DFT results

[PET-OMAD, harmonic, on a structure that the potential relaxed and DFT didn't] rock salt KF: zone-center transverse-optic mode frequency ωTO = 174 1/cm [measured: zone-centre TO phonon = 190 cm⁻¹ (cubic)]
[optB86b-vdW] skutterudite CeFe4P12: total magnetic moment per atom = 0.0 μB/atom
[rVV10] Pd2Ga [Pnma]: formation enthalpy = -0.6 eV per atom [measured: formation enthalpy = -193 kJ/mol (give or take 0.021, by high-temperature direct synthesis calorimetry)]
[r2SCAN+D3] HgIn2Te4 [I-42m]: static εr = 14 [measured: static permittivity = 9.64 (defect stannite, single crystal, along c, 300 K, infrared reflectivity)]
[HSEsol] rock salt AgCl: high-frequency dielectric constant = 4.40 [measured: electronic permittivity = 3.92 (298 K)]
[optB88-vdW] CeSi [Pnma]: local spin moment on Ce = 0.76 μB
[B3LYP] ThOSe [P4/nmm], structure relaxed at the r²SCAN level: computed minimum direct band gap = 2.18 eV [measured: band gap = 1.65 eV (single crystal, single-crystal optical absorption)]
[HISS] Ba5In4Te4S7 [Imm2], on the r2SCAN+rVV10 structure: computed VBM–CBM gap = 2.4 eV [measured: band gap = 2.13 eV (optical absorption edge)]
[PBE0] orthorhombic PdSe2 [Pbca] (remark: the highest polar mode's): zone-center transverse-optic mode frequency ωTO = 267 1/cm
[MS2] LaIr3 [R-3m]: total magnetic moment per atom = 0.0 μB/atom
[r2SCAN+D3] zinc-blende ZnSe [F-43m]: static εr = 9 [measured: static permittivity = 9.2 (300 K)]
[PBE+U] CsVO3 [Pbcm] (remark: it relaxed far from the starting structure): formation enthalpy = -2.5 eV per atom
[RPBE] YCd4O(BO3)3 [Cm]: formation enthalpy = -1.9 eV per atom
[HSEsol] hexagonal FeGe [P6/mmm]: formation enthalpy = 0.0 eV per atom
[r2SCAN+D3] NbIr [P4/mmm]: formation enthalpy = -0.6 eV per atom
[DFT-LDA] rhombohedral perovskite LaAlO3: formation enthalpy = -3.7 eV per atom [measured: formation enthalpy = -1801.6 kJ/mol (perovskite, 298 K)]
[DFT (PBEsol)] Cs2CuNbSe4 [Fddd]: volume = 33 A^3/atom [measured: volume = 33.39 Å³/atom (293 K, diffraction)]
[BEEF-vdW] KInSe2 [C2/c]: unit-cell parameter a = 11.746 Å, unit-cell parameter b = 11.742 Å, c = 16.048 Å, ∠(a, c) = 100.48 degrees
[revPBE+D3] AgGaTe2 [I-42d] (remark: without LO-TO splitting): highest phonon wavenumber at q = 0 (without LO–TO splitting) = 209 1/cm
[BLYP] YCu2 [Imma]: isotropic modulus of rigidity = 18.6 GPa, isotropic Young's modulus = 51.6 GPa, Poisson's ratio (polycrystalline average) = 0.384, C11 = 113 GPa, C12 = 83.4 GPa, C13 = 51.0 GPa
[DFT-LDA] orthorhombic YFeO3 [Pnma] (remark: without LO-TO splitting): highest phonon wavenumber at q = 0 (without LO–TO splitting) = 632 1/cm
[revPBE] α-GeTe [R3m]: unit-cell parameter a = 4.250 Å, c = 11.202 Å [measured: a = 4.173, c = 10.691 Å (300 K, diffraction)]
[r2SCAN+D4] BaV2O6·H2O [P212121]: formation enthalpy = -2.4 eV per atom
[r2SCAN-L] full-Heusler Ru2TiSi: volume = 13 A^3/atom